r2SCAN+rVV10 predicts that mercury manganese telluride (HgMn4Te4) [P4/nmm, tetragonal] has a shear modulus of 12 GPa and a modulus of elasticity in tension of 29 GPa.
PBEsol gives Ti2VFe [Fm-3m] a shear modulus of 65 GPa and a modulus of elasticity in tension of 171 GPa.
r2SCAN predicts that RaSnF6 [F-43m] has a shear modulus of 5 GPa and a modulus of elasticity in tension of 15 GPa.
r2SCAN predicts that Ca5Fe2N6 [C2/c] has a shear modulus of 50 GPa and a modulus of elasticity in tension of 128 GPa.
r2SCAN+U predicts that calcium magnesium vanadium oxide (CaMg12V5O18) [Cm, monoclinic] has a shear modulus of 122 GPa and a modulus of elasticity in tension of 293 GPa.
r2SCAN+U predicts that CuMoO4 [C2/c] has a shear modulus of 11 GPa and a modulus of elasticity in tension of 24 GPa.
r2SCAN predicts that manganese niobium oxide (MnNb11O12) [I4/mmm, tetragonal] has a shear modulus of 141 GPa and a modulus of elasticity in tension of 355 GPa.
r2SCAN+U gives monoclinic VO2 [P21/c, monoclinic] a shear modulus of 94 GPa and a modulus of elasticity in tension of 246 GPa.
r2SCAN gives Nb2Mn [I4/mmm] a shear modulus of 75 GPa and a modulus of elasticity in tension of 202 GPa.
r2SCAN predicts that KCN [P41, tetragonal] has a shear modulus of 5 GPa and a modulus of elasticity in tension of 14 GPa.
r2SCAN+U predicts that lithium copper oxide (Li2CuO2) [C2/m, monoclinic] has a shear modulus of 57 GPa and a modulus of elasticity in tension of 143 GPa.
r2SCAN+U predicts that Cu5FeSc5CrO13 [P3m1, trigonal] has a shear modulus of 50 GPa and a modulus of elasticity in tension of 136 GPa.
r2SCAN gives lanthanum vanadium nitride (La2VN3) [Immm, orthorhombic] a shear modulus of 85 GPa and a modulus of elasticity in tension of 216 GPa.
r2SCAN predicts that tungsten iron carbide (WFeC) [Pnma, orthorhombic] has a shear modulus of 136 GPa and a modulus of elasticity in tension of 354 GPa.
r2SCAN predicts that manganese cobalt boride (Mn7Co9B4) [Cmmm, orthorhombic] has a shear modulus of 114 GPa and a modulus of elasticity in tension of 276 GPa.
r2SCAN predicts that Ba2Si5N8 [Pmn21, orthorhombic] has a shear modulus of 109 GPa and a modulus of elasticity in tension of 270 GPa.
r2SCAN+U predicts that sodium nickel ruthenium oxide (Na3Ni2RuO6) [Fddd, orthorhombic] has a shear modulus of 78 GPa and a modulus of elasticity in tension of 193 GPa.
r2SCAN+U predicts that FeMoF6 [P-3m1] has a shear modulus of 26 GPa and a modulus of elasticity in tension of 63 GPa.
r2SCAN gives barium beryllium silicide (Ba4Be3Si20) [Pm-3n, cubic] a shear modulus of 62 GPa and a modulus of elasticity in tension of 148 GPa.
r2SCAN+U gives vanadium molybdenum oxide (V4Mo2O13) [P1, triclinic] a shear modulus of 49 GPa and a modulus of elasticity in tension of 119 GPa.
In the lab, CuInSe2 (I-42d) shows a shear modulus of 21.81 GPa (polycrystal, 295 K, from pulse-echo speeds of sound) and a Young's modulus of 58.94 GPa (polycrystal, 295 K, from pulse-echo speeds of sound). r2SCAN+rVV10 gives α-CuInSe2 a shear modulus of 23 GPa and a modulus of elasticity in tension of 61 GPa.
r2SCAN+U+rVV10 predicts that Al2NbWO4Cl8 [C2/m, monoclinic] has a shear modulus of 32 GPa and a modulus of elasticity in tension of 78 GPa.
r2SCAN predicts that ordered Mg0.75Zn0.25O [I4/mmm, tetragonal] has a shear modulus of 118 GPa and a modulus of elasticity in tension of 288 GPa.
r2SCAN gives the W-Rh compound WRh [Pmma, orthorhombic] a shear modulus of 151 GPa and a modulus of elasticity in tension of 390 GPa.